When double perovskite Ba2NiMoO6 (space group Fm-3m) (at 4.5 GPa) is calculated with LAK, the total magnetic moment per atom is 0.20 Bohr magnetons per atom.

When EuPdCdZn (space group F-43m) is calculated with DFT (PBEsol), the total magnetic moment per atom is 1.73 Bohr magnetons per atom.

When manganese(II) tellurite (space group Pnma) is calculated with PBE+U, the total magnetic moment per atom is 0.00 Bohr magnetons per atom.

We ran DFT (r2SCAN) on HfVN$_2$ (space group P4/mmm) (remark: doubtful) and found that its total magnetic moment per atom is 0.51 Bohr magnetons per atom.

When a nanosheet of VNbS$_4$ (uniaxial Δa/a$_0$ = +2%, with a the shortest lattice vector) is calculated with DFT (PBE), the total magnetic moment per atom is 0.29 Bohr magnetons per atom.

When NiPd (space group Pm-3m) is calculated with DFT (r2SCAN), the total magnetic moment per atom is 0.56 Bohr magnetons per atom.

We ran DFT (PBEsol) on Ni$_4$In (space group P-6m2) and found that its total magnetic moment per atom is 0.37 Bohr magnetons per atom.

We ran DFT (r2SCAN) on Fe4As (space group Pm-3m) and found that its total magnetic moment per atom is 2.28 Bohr magnetons per atom.

We ran DFT (r2SCAN) on Mn$_6$AuGaC$_2$ (space group P4/mmm) and found that its total magnetic moment per atom is 1.85 Bohr magnetons per atom.

When Fe$_2$PtNi$_9$ (space group Cmmm) (under uniaxial strain of -0.8% in the [100] direction) is calculated with DFT (PBEsol), the total magnetic moment per atom is 0.94 Bohr magnetons per atom.

We ran vdW-DF-cx on LaCrGe$_3$ (space group P6$_3$/mmc) (under uniaxial strain of +3% in the [11-20] direction) and found that its total magnetic moment per atom is 0.27 Bohr magnetons per atom. In the lab, unstrained LaCrGe3 (hexagonal, P63/mmc) shows a saturation moment per atom of 0.25 μB.

When BaSrMnWO6 (space group F-43m, #216) (at a pressure of 12 GPa) is calculated with DFT (r2SCAN) (remark: doubtful: the k-mesh, or the interpolation on it, may be too coarse), the total magnetic moment per atom is 0.38 Bohr magnetons per atom.

We ran DFT (LDA) on Co$_3$Cu$_3$Sn$_2$ (space group R-3m) and found that its total magnetic moment per atom is 0.34 Bohr magnetons per atom.

We ran DFT (PBE) on MgCdCu$_2$O$_4$ (space group Pm) and found that its total magnetic moment per atom is 0.25 Bohr magnetons per atom.

When AlB2-type chromium diboride (space group P6/mmm) (external pressure of 8 GPa) is calculated with DFT (PBEsol), the total magnetic moment per atom is 0.26 Bohr magnetons per atom.

We ran HSE03 on a sheet of CrNbSe4 and found that its total magnetic moment per atom is 0.47 Bohr magnetons per atom.

When TmYAg$_2$ (space group Fm-3m) is calculated with DFT (PBE), the total magnetic moment per atom is 0.33 Bohr magnetons per atom.

We ran DFT (r2SCAN) on Mn3CoF8 (space group P-4) and found that its total magnetic moment per atom is 0.00 Bohr magnetons per atom.

We ran DFT (r2SCAN) on CrNiSe$_2$ (space group P-3m1) and found that its total magnetic moment per atom is 0.99 Bohr magnetons per atom.

When CoNi$_2$Pd$_2$ (space group R3m) is calculated with DFT (r2SCAN), the total magnetic moment per atom is 0.83 Bohr magnetons per atom.

When NiCu$_2$Ti (space group F-43m) (with the lattice vectors of AgCu$_2$Ti) is calculated with DFT (PBE), the total magnetic moment per atom is 0.00 Bohr magnetons per atom.

When Gd$_3$AgSnTe$_7$ (space group P6$_3$) is calculated with PBE+U, the total magnetic moment per atom is 0.00 Bohr magnetons per atom.

When Ru4GeSn (space group P-6m2) (on the lattice of Pt4GeSn) is calculated with DFT (PBEsol), the total magnetic moment per atom is 0.24 Bohr magnetons per atom.

When EuSnNAs (space group P3m1) is calculated with DFT (r2SCAN), the total magnetic moment per atom is 1.78 Bohr magnetons per atom.